- HfO2 (space group I41/amd, #141), in the unit cell of TiO2: PBEsol (remark: without LO-TO splitting) highest zone-center phonon frequency 890 cm-1; vs measured: unstrained HfO2 (P21/c): highest zone-centre phonon 773 cm⁻¹ (Raman scattering)
- YSe (space group Fm-3m, #225), in the unit cell of YS: PBEsol density of states within about 0.2 eV of the Fermi level 0.417 states/eV per atom, mean Fermi velocity 9.723 10⁵ m/s, Drude plasma energy (mean over directions) 7.218 eV, resistivity times mean free path, ρλ (mean over directions) 9.534 10⁻¹⁶ Ω m²
- Ti2Mg (space group P63/mmc): LDA (remark: doubtful: it includes the strain energy of another functional's geometry) formation energy 0.3 eV/atom
- Zn2CaP2 (space group P-3m1, #164), at p = 10 GPa: HSE06@PBE computed smallest direct gap 2.169 eV
- AlB2-type TaB2 (space group P6/mmm): PBE resistivity times mean free path, ρλ (in the basal plane) 5.869 10⁻¹⁶ Ω m², resistivity times mean free path, ρλ (along c) 5.682 10⁻¹⁶ Ω m²
- NbTi2CN2 (space group I4mm, #107), in the unit cell of Zr2NbCN2: PBEsol density of states within about 0.2 eV of the Fermi level 0.398 states/eV per atom, Drude plasma energy (mean over directions) 5.905 eV, Drude plasma energy (in the basal plane) 6.931 eV, Drude plasma energy (along c) 2.916 eV, resistivity times mean free path, ρλ (mean over directions) 9.098 10⁻¹⁶ Ω m², resistivity times mean free path, ρλ (in the basal plane) 6.815 10⁻¹⁶ Ω m²
- SnSiO4 (space group I41/amd): PBE0@PBE computed band gap 4.9 eV
- CsO3Br (space group R3m, #160): PBEsol+D3(BJ) computed band gap 4.1 eV
- InAuAgSb (space group P3m1): r2SCAN (remark: without LO-TO splitting) highest zone-center phonon frequency 167 cm-1
- rock-salt BaSe, -1% axial strain in the [110] direction: PBEsol volume 35 Å³/atom; vs measured: unstrained BaSe (Fm-3m): volume 35.94 Å³/atom (diffraction)
- AlSrSi (space group P-6m2, #187): r2SCAN volume 25 Å³/atom
- MoRu (space group R-3m, #166): PBEsol volume 14 Å³/atom